With vdW-DF3-opt2, we obtain for Cs2AuBr in Fm-3m a cell volume per atom of 38.3 Å^3/atom.
With PET-MAD-S 1.6 (machine-learned potential), we obtain for Zr2TaIr in P4_2/mmc a cell volume per atom of 18.7 Å^3/atom.
With r2SCAN, we obtain for TiSiO4 (titanium orthosilicate) in Cmmm a cell volume per atom of 9.1 Å^3/atom.
Calculations on Al4BP5 in R3m with PET-OMAD-S (machine-learned potential) yield a cell volume per atom of 18.7 Å^3/atom.
Calculations on Ga6N5As in P31m with PBEsol yield a cell volume per atom of 12.8 Å^3/atom.
Calculations on W3Si4 in I4/mmm with r2SCAN yield a cell volume per atom of 13.7 Å^3/atom.
With r2SCAN, we obtain for Cs2Mg2PAs in P4mm a cell volume per atom of 30.1 Å^3/atom.
Calculations on SrMgZnGa2 in I-4m2 (under biaxial strain of +0.75% in the (110) plane) with PBEsol yield a cell volume per atom of 21.6 Å^3/atom.
Calculations on CaThIBr5 in P1 with r2SCAN+D4 yield a cell volume per atom of 37.8 Å^3/atom.
With WC, we obtain for YInGa2N4 in P3m1 a cell volume per atom of 14.2 Å^3/atom.
Calculations on In2B2PSbAs2 in Pm with r2SCAN+SOC yield a cell volume per atom of 20.8 Å^3/atom.
With HISS+SOC, we obtain for Ag2Pd2SnSb in P4mm a cell volume per atom of 18.7 Å^3/atom.
With optB86b-vdW, we obtain for TiIr in Cmmm (under biaxial strain of -0.75% in the (001) plane) a cell volume per atom of 14.7 Å^3/atom. Experiment gives unstrained TiIr (P4/mmm) a volume of 14.74 Å³/atom (diffraction).
With MACE-MPA-0 (machine-learned potential), we obtain for NiAu3 in P4/mmm (under biaxial strain of -4.5% in the (001) plane) a cell volume per atom of 16.0 Å^3/atom.
Calculations on RbLi2YCl6 in R-3 (at 2 GPa) with r2SCAN yield a cell volume per atom of 26.6 Å^3/atom.
With PET-OMAD-S (machine-learned potential), we obtain for V2AuC in R3m a cell volume per atom of 12.1 Å^3/atom.